Simulation summary

Q: What does GGA-PBEsol give for V<sub>2</sub>Si (space group Pnma)?
A: The incompressibility is 201 GPa.

Q: What does r²SCAN give for AgCd<sub>2</sub>InSe<sub>4</sub> (space group I-42m)?
A: The incompressibility is 51 GPa.

Task: estimate the r²SCAN result for Zn<sub>3</sub>Al<sub>24</sub>O<sub>40</sub> (space group Cm).
Answer: incompressibility 202 GPa

Task: estimate the r²SCAN result for Sc3Zn3N (space group Fd-3m).
Answer: incompressibility 112 GPa

Q: What does r²SCAN give for Ta<sub>3</sub>Al<sub>2</sub>N (space group P4<sub>1</sub>32)?
A: The incompressibility is 227 GPa.

Q: What does r²SCAN give for LiTi<sub>2</sub>O<sub>4</sub> (space group C2/m)?
A: The incompressibility is 170 GPa.

Q: What does r²SCAN+rVV10 give for Al<sub>2</sub>Ge<sub>4</sub>O<sub>11</sub> (space group P-1)?
A: The incompressibility is 54 GPa.

Q: What does GGA-PBEsol give for Sc<sub>2</sub>HfN<sub>3</sub> (space group Immm)?
A: The incompressibility is 237 GPa.

Q: What does r²SCAN give for Li<sub>3</sub>YIn<sub>4</sub> (space group R-3m)?
A: The incompressibility is 41 GPa.

Task: estimate the r²SCAN result for Zr<sub>3</sub>In<sub>2</sub>N (space group P4<sub>1</sub>32).
Answer: incompressibility 137 GPa

Task: estimate the r²SCAN result for YNiIn (space group P-62m).
Answer: incompressibility 93 GPa

Task: estimate the r²SCAN+rVV10 result for BaGa<sub>2</sub>Sb<sub>2</sub>O<sub>7</sub> (space group C2).
Answer: incompressibility 34 GPa

Q: What does r²SCAN give for CdAl<sub>4</sub>As<sub>4</sub>Se (space group Imm2)?
A: The incompressibility is 70 GPa.

Task: estimate the r²SCAN result for Ni<sub>5</sub>InAs (space group P4/mmm).
Answer: incompressibility 175 GPa

Task: estimate the r²SCAN result for CaVF5 (space group C2/c).
Answer: incompressibility 81 GPa

Task: estimate the r²SCAN result for CuNpTe<sub>2</sub> (space group P2<sub>1</sub>/c).
Answer: incompressibility 51 GPa

Task: estimate the r²SCAN result for BaMnTeO<sub>6</sub> (space group P-31c).
Answer: incompressibility 104 GPa

Task: estimate the r²SCAN result for SrCaCoN<sub>2</sub> (space group C2/m).
Answer: incompressibility 76 GPa

Q: What does r²SCAN give for trititanium pentaoxide (Ti<sub>3</sub>O<sub>5</sub>) (space group C2/m)?
A: The incompressibility is 168 GPa.

Task: estimate the r²SCAN result for LiCa4In3 (space group R32).
Answer: incompressibility 34 GPa

Q: What does r²SCAN give for AgZn<sub>3</sub>InS<sub>5</sub> (space group P1)?
A: The incompressibility is 70 GPa.

Task: estimate the r²SCAN result for YThN<sub>2</sub> (space group P4/mmm).
Answer: incompressibility 178 GPa

Q: What does r²SCAN give for FeNi<sub>6</sub> (space group R-3)?
A: The incompressibility is 214 GPa.

Q: What does r²SCAN+U give for SrMgCr(PO<sub>4</sub>)<sub>2</sub> (space group P-1)?
A: The incompressibility is 90 GPa.

Task: estimate the r²SCAN result for monoclinic samarium(III) oxide.
Answer: incompressibility 143 GPa
In the lab, it shows a bulk modulus of 153 GPa (powder, pressure-volume equation of state).

Q: What does r²SCAN give for BaMn<sub>3</sub>O<sub>6</sub> (space group C2/m)?
A: The incompressibility is 140 GPa.

Q: What does r²SCAN give for niobyl phosphate (NbO(PO<sub>4</sub>)) (space group P4/n)?
A: The incompressibility is 61 GPa.

Q: What does r²SCAN give for KSbO3-type La<sub>3</sub>Ir<sub>3</sub>O<sub>11</sub>?
A: The incompressibility is 161 GPa.

Task: estimate the r²SCAN result for PuNiIn<sub>5</sub> (space group P4/mmm).
Answer: incompressibility 72 GPa

Q: What does r²SCAN give for ordered Zr<sub>0.25</sub>Ti<sub>0.75</sub> (space group P6<sub>3</sub>/mmc)?
A: The incompressibility is 109 GPa.

Task: estimate the r²SCAN result for hexagonal tungsten monocarbide (space group P-6m2).
Answer: incompressibility 404 GPa
Measurements on WC (P-6m2) find a bulk modulus of 384 GPa (WC type).

Q: What does r²SCAN+rVV10 give for La<sub>5</sub>Sb<sub>4</sub>S (space group I4/m)?
A: The incompressibility is 61 GPa.